Task: estimate the DFT-PBEsol result for rhombohedral BaAu (space group R-3m) (in the BaIr lattice).
Answer: unscreened plasma energy in the basal plane 1.587 eV, orientation-averaged ρλ product 46.21 10⁻¹⁶ Ω m², ab-plane ρ × λ 57.83 10⁻¹⁶ Ω m² and c-axis resistivity–mean free path product 32.97 10⁻¹⁶ Ω m²

Task: estimate the DFT (r2SCAN) result for trigonal Y3PdAg2 (space group P-3m1) (remark: doubtful).
Answer: unscreened plasma energy in the basal plane 4.898 eV

As measured, Pd (Fm-3m) has a plasma energy of 5.46 eV (Drude fit by eye to infrared optical constants).
Task: estimate the N12 result for hcp Pd (space group P6_3/mmc) (remark: doubtful).
Answer: unscreened plasma energy in the basal plane 6.287 eV

Task: estimate the DFT-PBEsol result for TiCd2 (space group P6/mmm).
Answer: unscreened plasma energy in the basal plane 2.433 eV, Drude ħω_p (c-axis component) 5.528 eV, orientation-averaged ρλ product 11.18 10⁻¹⁶ Ω m², ab-plane ρ × λ 24.39 10⁻¹⁶ Ω m², c-axis resistivity–mean free path product 5.368 10⁻¹⁶ Ω m² and Poisson's ratio νH in the Hill approximation 0.286

Q: What does DFT (r2SCAN) give for tetragonal Al4La (space group I4/mmm) (remark: doubtful)?
A: The unscreened plasma energy in the basal plane is 5.244 eV and the Drude ħω_p (c-axis component) is 6.621 eV.

Task: estimate the DFT (r2SCAN) result for hexagonal BaPd2Al3 (space group P6/mmm) (remark: doubtful).
Answer: unscreened plasma energy in the basal plane 5.062 eV

Q: What does DFT-PBEsol give for tetragonal ordered YZrGe0.5Si0.5 (space group P4mm) (remark: doubtful)?
A: The unscreened plasma energy in the basal plane is 3.440 eV.

Q: What does DFT-PBEsol give for tetragonal TiPtRhZn (space group I-4m2) (in the TiPtNiZn lattice) (remark: doubtful)?
A: The unscreened plasma energy in the basal plane is 4.130 eV.

Task: estimate the DFT (r2SCAN) result for tetragonal ZrCuAg (space group I4mm) (in the ZrPdAg lattice) (remark: doubtful).
Answer: unscreened plasma energy in the basal plane 2.053 eV and Drude ħω_p (c-axis component) 1.305 eV

Q: What does DFT (r2SCAN) give for hexagonal TaAuZn4 (space group P6/mmm) (remark: doubtful)?
A: The unscreened plasma energy in the basal plane is 4.470 eV.

Task: estimate the DFT (r2SCAN) result for hexagonal Ru2Pt (space group P-62m) (remark: doubtful).
Answer: unscreened plasma energy in the basal plane 5.512 eV

Task: estimate the DFT (r2SCAN) result for hexagonal PdRuGe (space group P6_3/mmc) (remark: doubtful).
Answer: unscreened plasma energy in the basal plane 3.976 eV